[DFT (r2SCAN)] trigonal CaSnTeO6 (P312, no. 149): incompressibility = 107 GPa
[DFT (r2SCAN)] tetragonal ZrPd6Bi (P4/mmm, no. 123): incompressibility = 157 GPa
[DFT (r2SCAN)] tetragonal NiCuGa4 (I4/mcm, no. 140): incompressibility = 109 GPa
[DFT (r2SCAN)] Mg3CdSe4 (P-43m): incompressibility = 50 GPa
[DFT (r2SCAN)] Pt2Mo-type VNi2: incompressibility = 235 GPa
[DFT (r2SCAN)] monoclinic In7Ga8Al16MoO48 (C2, no. 5): incompressibility = 126 GPa
[DFT (r2SCAN)] monoclinic CaFe5As3 (P2_1/m, no. 11): incompressibility = 104 GPa
[r²SCAN+U] triclinic YMnW2O8 (P-1, no. 2): incompressibility = 139 GPa
[r²SCAN+rVV10] olivine Li2ZnBr4: incompressibility = 24 GPa
[r²SCAN+rVV10] Sr3(BO3)As (P63/mmc): incompressibility = 61 GPa
[DFT (r2SCAN)] Ca3In2As4 (Pnnm): incompressibility = 49 GPa
[DFT (r2SCAN)] tetragonal Cs2KZrOF5 (I4mm, no. 107): incompressibility = 36 GPa
[DFT (r2SCAN)] monoclinic CaV2O6 (C2/m, no. 12): incompressibility = 34 GPa; vs measured: bulk modulus = 49.1 GPa (powder, high-pressure synchrotron X-ray diffraction)
[DFT (r2SCAN)] La2Ir7 (R-3m): incompressibility = 211 GPa
[r²SCAN+rVV10] Pb2CdI6 (P-31m): incompressibility = 15 GPa
[r²SCAN+rVV10] tetragonal ZrAsSe (P4/nmm, no. 129): incompressibility = 112 GPa
[r²SCAN+rVV10] trigonal BiSbTe2 (P3m1, no. 156): incompressibility = 29 GPa
[DFT (r2SCAN)] rhombohedral MgIn2N2 (R-3m, no. 166): incompressibility = 115 GPa
[DFT (r2SCAN)] trigonal AgPd2Se3 (P-3m1, no. 164): incompressibility = 62 GPa
[DFT (r2SCAN)] MoPt3 (Pm-3m): incompressibility = 268 GPa
[DFT (r2SCAN)] M-YTaO4 (C2/c): incompressibility = 165 GPa
[r²SCAN+rVV10] tetragonal Sc2S (P4/nmm, no. 129): incompressibility = 81 GPa
[DFT (r2SCAN)] Ti5VC3 (C2/m): incompressibility = 154 GPa
[r²SCAN+rVV10] rhombohedral NaInS2 (R-3m, no. 166): incompressibility = 56 GPa